Formula, Symmetry, System, Method, Remark, Result, experiment
Cd5HgO6, C2/m, -, OFR2, -, N(E) within ~0.4 eV of E_F 0.293 states/eV per atom, -
PtAuAg10, Cm, "ε = +1.6% along [010], all other strain components zero", GGA-PBEsol, -, N(E) within ~0.4 eV of E_F 0.297 states/eV per atom; E_strain 2.737 meV/atom; uniaxial stress σ (positive in tension) 3.157 GPa, -
Ba2FeCu3Ga10, Cm, at 2.5 GPa, r²SCAN, -, N(E) within ~0.4 eV of E_F 0.351 states/eV per atom, -
Co2FeSi, P4/mmm, -, BEEF-vdW, -, N(E) within ~0.4 eV of E_F 0.680 states/eV per atom; spin polarization around the Fermi energy -40.38 %; largest single-site spin moment (m_max) 2.771 Bohr magnetons; configurational energy (Fm-3m ordering taken as zero) 73.13 meV/atom, "Co2FeSi (L2_1 full Heusler, Fm-3m): ordered moment = 2.6 μB (for Fe, 300 K, XMCD at L2)"
Ru2SiGe, P3m1, -, r²SCAN, doubtful, N(E) within ~0.4 eV of E_F 0.196 states/eV per atom, -
ReWSe4, P-3m1, -, mTASK, -, N(E) within ~0.4 eV of E_F 0.473 states/eV per atom, -
SrPtPb, P213, +1.5% biaxial strain in the (001) plane, TASK, -, N(E) within ~0.4 eV of E_F 0.414 states/eV per atom, -
Zr4FeN2, Cmcm, spins antiparallel between neighbouring (001) planes, r²SCAN, -, N(E) within ~0.4 eV of E_F 0.482 states/eV per atom, -
Y5Rh2O12, C2/m, pressure: 8 GPa, GGA-PBEsol, -, N(E) within ~0.4 eV of E_F 0.425 states/eV per atom; spin polarization around the Fermi energy -19.91 %, -
CoAg6Al, P4/mmm, "+2.25% biaxial strain in (001), no Poisson relaxation", r²SCAN, -, N(E) within ~0.4 eV of E_F 0.332 states/eV per atom; largest single-site spin moment (m_max) 2.008 Bohr magnetons, -
HfZrV4, Cm, -, r²SCAN, -, N(E) within ~0.4 eV of E_F 1.609 states/eV per atom, -
LiNbIrAl, P4/nmm, -, r²SCAN, -, N(E) within ~0.4 eV of E_F 0.363 states/eV per atom; configurational energy (F-43m ordering taken as zero) 228.2 meV/atom, -
Ca2Ag8BiSb, P-4m2, "+4.5% shear, axes [100] and [001]", GGA-PBEsol, -, N(E) within ~0.4 eV of E_F 0.334 states/eV per atom; E_strain 4.508 meV/atom; shear stress 1.533 GPa, -
Cu2ZnGeTe4, Ama2, -, LDA, -, N(E) within ~0.4 eV of E_F 0.369 states/eV per atom, -
C8H6N2O2Te4, P-1, -3% biaxial strain in the (010) plane, r²SCAN+D3(BJ)+SOC, -, N(E) within ~0.4 eV of E_F 0.085 states/eV per atom, -
CuInSe2, C2/m, -, LDA, -, N(E) within ~0.4 eV of E_F 0.345 states/eV per atom, -
BaNbSb2O8, P-3m1, -, HSE, -, N(E) within ~0.4 eV of E_F 0.151 states/eV per atom, -
Ta6Pt7, R-3m, -, optB86b-vdW+SOC, -, N(E) within ~0.4 eV of E_F 0.780 states/eV per atom, -
Fe7Co9, I4/mmm, -, GGA-PBEsol, doubtful, N(E) within ~0.4 eV of E_F 1.532 states/eV per atom; spin polarization around the Fermi energy 10.23 %; largest single-site spin moment (m_max) 2.113 Bohr magnetons, -
Au7In2Ga2, C2/m, -, r²SCAN, -, N(E) within ~0.4 eV of E_F 0.268 states/eV per atom, -
WMo2TiSe8, P3m1, -, r²SCAN+D3(BJ), -, N(E) within ~0.4 eV of E_F 0.151 states/eV per atom, -
CrPt4, P-1, -3.6% biaxial strain in the (100) plane, GGA-PBEsol, -, N(E) within ~0.4 eV of E_F 1.152 states/eV per atom; largest single-site spin moment (m_max) 1.989 Bohr magnetons; E_strain 48.38 meV/atom; avg. in-plane stress (+ = tension) -15.21 GPa, -
W5VN6, P3m1, -, GGA-PBEsol, -, N(E) within ~0.4 eV of E_F 0.689 states/eV per atom, -
Sc4PtAuAg6, I4mm, -, GGA-PBEsol, -, N(E) within ~0.4 eV of E_F 0.421 states/eV per atom, -
LaFeIrSi2, F222, F222 configuration, r²SCAN, -, N(E) within ~0.4 eV of E_F 0.470 states/eV per atom; configurational energy (I-4m2 ordering taken as zero) -4.029 meV/atom, -
Hf4Zr4Mo3WIr4, P-43m, +3% biaxial strain in the (001) plane, HSE, -, N(E) within ~0.4 eV of E_F 0.694 states/eV per atom; E_strain 39.47 meV/atom; avg. in-plane stress (+ = tension) 11.37 GPa, -
HfZr2Zn3, I4/mmm, "ordered, space group I4/mmm, 56% unlike pairs", optPBE-vdW, -, N(E) within ~0.4 eV of E_F 0.502 states/eV per atom, -
Ti4BC, Imma, -, MS-B86bl, -, N(E) within ~0.4 eV of E_F 0.643 states/eV per atom, -
BaFePtO6, P-31c, constrained to the BaRuPtO6 lattice, r²SCAN, -, N(E) within ~0.4 eV of E_F 0.418 states/eV per atom; spin polarization around the Fermi energy 48.26 %; largest single-site spin moment (m_max) 2.462 Bohr magnetons, -
Mg2Pd5Ag3Au2, Cm, -, WC, -, N(E) within ~0.4 eV of E_F 0.361 states/eV per atom, -
NbW3Se8, Imm2, -, rev-vdW-DF2, -, N(E) within ~0.4 eV of E_F 0.314 states/eV per atom, -
SrCa2Cr3Ni3P6, F222, pressure: 6 GPa, mTASK, -, N(E) within ~0.4 eV of E_F 0.469 states/eV per atom, -